Simulation summary

## Ga1 In1 P2 (P-42c)
QSGW with the vertex results
band gap by QSGW with the vertex: 1.95 eV
least direct gap by QSGW with the vertex: 1.95 eV
experiment: Ga1 In1 P2 (phase not stated): band gap 1.86 eV (lattice-matched to GaAs; varies with ordering); Ga1 In1 P2 (alloy, F-43m): band gap 1.9 eV (295 K)

## Ag1 Au2 In3 O6 (C2/m)
QSGW with the vertex results
band gap by QSGW with the vertex: 2.13 eV
least direct gap by QSGW with the vertex: 2.13 eV

## zirconium diselenide (ZrSe2) (P-3m1)
QSGW with the vertex results
band gap by QSGW with the vertex: 1.44 eV
least direct gap by QSGW with the vertex: 2.14 eV
experiment: band gap 1.18 eV, smallest direct gap 1.61 eV

## F1 O5 S1 Sb1 (P2_1/c)
QSGW with the vertex results
band gap by QSGW with the vertex: 5.94 eV
least direct gap by QSGW with the vertex: 5.94 eV

## YVO4 (I41/amd)
QSGW with the vertex results
band gap by QSGW with the vertex: 5.65 eV
least direct gap by QSGW with the vertex: 5.65 eV
experiment: band gap 3.8 eV (zircon, single crystal, optical absorption and reflectance), band gap 3.78 eV (optical absorption)

## rock-salt SrO (Fm-3m)
QSGW with the vertex results
band gap by QSGW with the vertex: 6.53 eV
least direct gap by QSGW with the vertex: 6.62 eV
experiment: band gap 5.7 eV, smallest direct gap 5.79 eV (NaCl structure, 2 K, at X)

## Bi2 Hg1 O4 (C2/m)
QSGW with the vertex results
band gap by QSGW with the vertex: 4.17 eV
least direct gap by QSGW with the vertex: 4.28 eV

## Li2SnO3 (C2/c)
QSGW with the vertex results
band gap by QSGW with the vertex: 6.08 eV
least direct gap by QSGW with the vertex: 6.12 eV